PBE gives the (111) surface of Rb-Ba-Pt compound RbBaPt4 (space group F-43m, No. 216) a surface energy per unit area of 0.7 J m⁻². r2SCAN gives ScHfV2Si2 (scandium hafnium vanadium silicide) (space group P4mm, No. 99) a density of 6.55 g cm⁻³, a decomposition energy ΔE_d (compound minus competing phases) of 26 meV per atom, an atomization energy per atom of 5.55 eV atom⁻¹ and a DOS at E_F of 0.70 per eV per atom. r2SCAN predicts that ReOs3B4 (rhenium osmium boride) (space group P-6m2, No. 187) has a density of 16.03 g cm⁻³, a decomposition energy ΔE_d (compound minus competing phases) of 20 meV per atom, an atomization energy per atom of 7.37 eV atom⁻¹ and a DOS at E_F of 0.26 per eV per atom. r²SCAN+rVV10 predicts that La3Ni4Si4 (lanthanum nickel silicide) (space group I4/mmm, No. 139) has a magnetization M of 0.0 μB per atom. r2SCAN predicts that the Ba-Cu compound BaCu (space group Cmcm, No. 63) has a magnetization M of 0.1 μB per atom. r2SCAN predicts that a H interstitial defect in Ho-Th-Al compound HoThAl4 (space group P6/mmm, No. 191) (remark: 4f moments left out) has a binding energy of a single interstitial H atom of 0.25 eV, a V(host + one H atom) − V(host) of -1.0 Å3 and a Δμ_tot of the cell upon incorporation of a single H atom of 0.00 Bohr magnetons. r²SCAN+rVV10 predicts that Tl3BO3 (space group P6_3/m, No. 176) has a volume per atom of 19 Å³/atom. When Tl3BO3 (P63/m) is measured, the volume is 20.09 Å³/atom (diffraction). r²SCAN+rVV10 gives the (001) surface of TlLaOF2 (space group P4/nmm) a semilocal ionization energy of 4.95 eV and a semilocal electron affinity χ = E_vac − E_C of 2.13 eV. r²SCAN predicts that tin-doped GaP with a dopant concentration of 10^16.7 cm⁻³, grown at 1000 °C and anion share 0.4 (remark: an upper limit) has a common logarithm of the number of holes per cubic centimeter of 0.0000. r2SCAN gives Li4AsCl (space group I4_1/a, No. 88) an E_f of -1.2 eV atom⁻¹. HSE06, with the vacuum from r²SCAN+rVV10 gives the (110) surface of chalcopyrite ZnSiAs2 an ionization potential from the HSE06 hybrid functional of 5.38 eV and an EA (HSE06, most stable surface) of 3.68 eV. r²SCAN+rVV10 gives Ba2OTe (space group P4/nmm, No. 129) an E_f of -2.5 eV atom⁻¹.